Computed values

BiC2O3 (C2/m, no. 12), neutral O vacancy (5-fold site), 36-atom host supercell / GW (G0W0 from r²SCAN) / computed maximum gap around the Fermi energy: 2.864 eV / computed E_LUMO − E_HOMO: 2.864 eV
Ba6S5Te (C2/m, no. 12), Sb-for-Te substitution, site fraction 1/4 / SOGGA11-X (remark: doubtful) / computed maximum gap around the Fermi energy: 2.581 eV
As2SSe2 (C2/m, no. 12), Cl-for-Se substitution (3-fold site), site fraction 1/12 / r²SCAN+D3(BJ)-ATM / computed maximum gap around the Fermi energy: 0.441 eV / computed E_LUMO − E_HOMO: 0.118 eV; vs experiment: undoped As2SSe2 (amorphous): optical gap = 1.62 eV (298 K, photon energy where absorption coefficient is about 8 cm-1, optical transmission)
cesium tetrachloropalladate(II) (P4/mmm, no. 123), Rb-for-Cs substitution, 25% Rb-doped / GW (G0W0 from r²SCAN) / computed maximum gap around the Fermi energy: 4.694 eV / computed E_LUMO − E_HOMO: 4.694 eV
beta-CCuNS (P6_3mc, no. 186), Cr-for-Cu substitution, site fraction 1/8 / M06-2X / computed maximum gap around the Fermi energy: 4.049 eV / computed E_LUMO − E_HOMO: 4.049 eV / M_tot per cell: 5 Bohr magnetons / maximum site-projected spin moment: 4.253 Bohr magnetons; vs experiment: undoped CCuNS (P63mc): band gap = 3.6 eV
cesium chromium selenide CsCrSe2 (R-3m, no. 166) / r²SCAN / computed maximum gap around the Fermi energy: 1.335 eV / computed E_LUMO − E_HOMO: 1.335 eV
yttrium scandium copper oxide YScCu2O4 (P-3m1, no. 164), Ni-for-Cu substitution, site fraction 1/8 / B1WC (remark: doubtful) / computed maximum gap around the Fermi energy: 2.858 eV
Cd7Se6Te (I-4m2, no. 119) / r²SCAN+D3(BJ) / computed maximum gap around the Fermi energy: 0.870 eV / computed E_LUMO − E_HOMO: 0.870 eV